Computed values

O6PbSrTi2 (space group Pmm2, no. 25) / MACE-MPA-0 (machine-learned potential) / E_f -2.88 eV atom⁻¹
ordered W0.75Mo0.25C (space group Amm2, no. 38), +2.25% uniaxial strain along [100], other dimensions held / GGA-PBE / density of states within about 0.2 eV of the Fermi energy 0.173 states/eV per atom / strain energy 10.14 meV per atom / stress along the uniaxial loading direction (positive for tension) 14.34 GPa
AlO3Y (space group Imma, no. 74) / GGA-PBEsol / effective mass of electrons 0.79 m₀
Al3Mg (space group Cmmm, no. 65), +3% biaxial strain in the (001) plane, other dimensions held / MEAM (force field) / minimum optical phonon frequency ω_min at the Γ point (imaginary modes negative) 118.6 cm^-1
ordered Sn0.5Si0.5C (space group P3m1, no. 156) / r²SCAN / transverse wave speed cT in a polycrystalline solid 4.806 km s⁻¹ / elastic-constant Debye temperature TD 670.5 K
ScAlN2 (space group P3m1) / SevenNet-l3i5+D3(BJ) (machine-learned potential) / E_f -1.56 eV atom⁻¹
Ga2Y (space group P6/mmm, no. 191) / rSCAN / volume per atom 20.8 Å^3/atom; vs experimental value: volume 21.10 Å³/atom (diffraction)
galena (PbS) (space group Fm-3m, no. 225), -0.5% biaxial strain in the (001) plane / GGA-PBE / minimum optical phonon frequency ω_min at the Γ point (imaginary modes negative) 46.75 cm^-1